Ni3Si (space group Pm-3m), +1.6% uniaxial strain along [111] | GFN1-xTB (tight binding) | lowest optical phonon frequency at Γ (imaginary shown as negative) -73.50 cm⁻¹
hexagonal Li3Sb | WC | effective mass of electrons 0.28 m_e
TaP (space group I41md) | r²SCAN | theoretical band gap 0.00 eV [experimental value: band gap 0 eV (metallic, no gap)]
rock-salt PbSe, under 8 GPa pressure | PBE (remark: doubtful) | linear CTE α_avg (300 K) 9.440 ppm/°C | thermodynamic Grüneisen parameter γth at room temperature 1.480 [experimental value: PbSe (Fm-3m) at ambient pressure: Grüneisen parameter 2 (powder, 298 K, thermodynamic); PbSe (cubic, Fm-3m) at ambient pressure: linear thermal expansion coefficient 19.4 10⁻⁶/K (300 K)]
tetragonal LaPt2B2C (space group I4/mmm) | PET-OMat-S (machine-learned potential) | E_form -0.68 eV atom⁻¹
wurtzite CdS, under 3 GPa pressure | HSE06@PBE | theoretical band gap 2.23 eV [experimental value: CdS (wurtzite, P63mc) at ambient pressure: band gap 2.42 eV (at Γ)]
tetragonal MgZn2Te3 (space group I-4m2) | PET-OMat-S (machine-learned potential) | mean atomic volume 31.2 Å3/atom
cubic Mg2Sn, biaxially strained by -1.5% in the (001) plane | PET-MAD-S 1.6 (machine-learned potential) | mean atomic volume 25.1 Å3/atom [experimental value: unstrained Mg2Sn (Fm-3m): volume 25.80 Å³/atom (diffraction)]
CsCl-type CsBr | PBE | GH 6.61 GPa | Young's modulus (Voigt–Reuss–Hill average) 16.82 GPa | elastic stiffness constant C11 26.86 GPa | elastic stiffness constant C12 5.02 GPa | elastic stiffness constant C44 4.67 GPa [experimental value: shear modulus 8.8 GPa, Young's modulus 22.4 GPa (polycrystal, 293 K, Hill average computed from single-crystal elastic constants), C11 30 GPa (300 K), C12 8.4 GPa (CsCl type, single crystal, 298 K), C44 7.5 GPa (single crystal, 293 K, ultrasonic)]
SrMg2 Laves phase | PBEsol | elastic stiffness constant C33 56.29 GPa | elastic stiffness constant C44 16.76 GPa | isotropic Poisson ratio (VRH) 0.235 | polycrystalline longitudinal sound velocity 4.519 km/s | shear sound speed (polycrystalline) 2.659 km/s | ΘD (elastic) 281.0 K
Heusler TiFe2Sn | PBEsol | mean atomic volume 13.2 Å3/atom [experimental value: volume 14.01 Å³/atom (diffraction)]
cubic Li2O (space group Fm-3m), under 2 GPa pressure | PBEsol | lowest optical phonon frequency at Γ (imaginary shown as negative) 469.9 cm⁻¹ | Tr(κL)/3 at room temperature 25.17 W/m-K
trigonal GaAlN2 (space group P3m1), biaxially strained by +3% in the (0001) plane | PBEsol | E_strain 25.28 meV atom⁻¹ | average in-plane stress (tensile positive) 11.89 GPa
rhombohedral MgCN2 (space group R-3m) | GW (G0W0@PBE) | theoretical smallest direct gap 6.612 eV
chalcopyrite AgInS2 (space group I-42d) | HSE06@PBE | theoretical smallest direct gap 1.372 eV [experimental value: band gap 1.87 eV (tetragonal chalcopyrite)]
rutile SnO2, biaxially strained by -1.6% in the (001) plane | PBEsol on HSE06 bands + SOC | mean mobility of electrons over crystal directions at room temperature 323.8 cm2/V·s | average electron mobility in the strained plane at room temperature 277.0 cm2/V·s | electron mobility μe normal to the strain plane at room temperature 417.2 cm2/V·s [experimental value: SnO2 (P42/mnm): electron mobility 260 cm²/(V s) (single crystal, undoped)]
rock-salt CdO, under uniaxial strain of +0.8% in the [111] direction | PBE | theoretical band gap 0.00 eV [experimental value: CdO (Fm-3m): optical gap 2.29 eV (polycrystal, direct, Burstein-shifted, electron concentration 0.9 to 1.6e20 cm-3, photocurrent quantum yield spectra)]
rock-salt SrTe | GW (G0W0@PBE) | theoretical smallest direct gap 3.550 eV [experimental value: smallest direct gap 3.6 eV (optical spectroscopy)]
tetragonal AgZn2 (space group I4/mcm) | r²SCAN | mean atomic volume 16.8 Å3/atom
rock-salt ScP (space group Fm-3m) | PBE | DOS near EF (about ±0.2 eV) 0.128 states/eV per atom | direction-averaged Drude plasma frequency 3.005 eV | mean ρ0 × λ over crystal directions 39.45 10⁻¹⁶ Ω m²
zinc-blende AlAs (space group F-43m), +2% biaxial strain in the (111) plane | PBE | effective mass of electrons 0.33 m_e [experimental value: unstrained AlAs (F-43m): electron mass 0.71 m_e (low temperature)]
cubic AuCuAl (space group F-43m) | SevenNet-0 (machine-learned potential) | lowest optical phonon frequency at Γ (imaginary shown as negative) 128.2 cm⁻¹
rhombohedral B2AsSb (space group R3m), +1.5% strain along the [0001] axis, no transverse cell relaxation | PBEsol | mean nearest-neighbour (NN) spacing 2.126 Å | shortest B nearest-neighbour distance 2.072 Å | maximum distance from B to its first-shell neighbors 2.299 Å
HfZrCN (space group P3m1) | PBEsol | incompressibility 249 GPa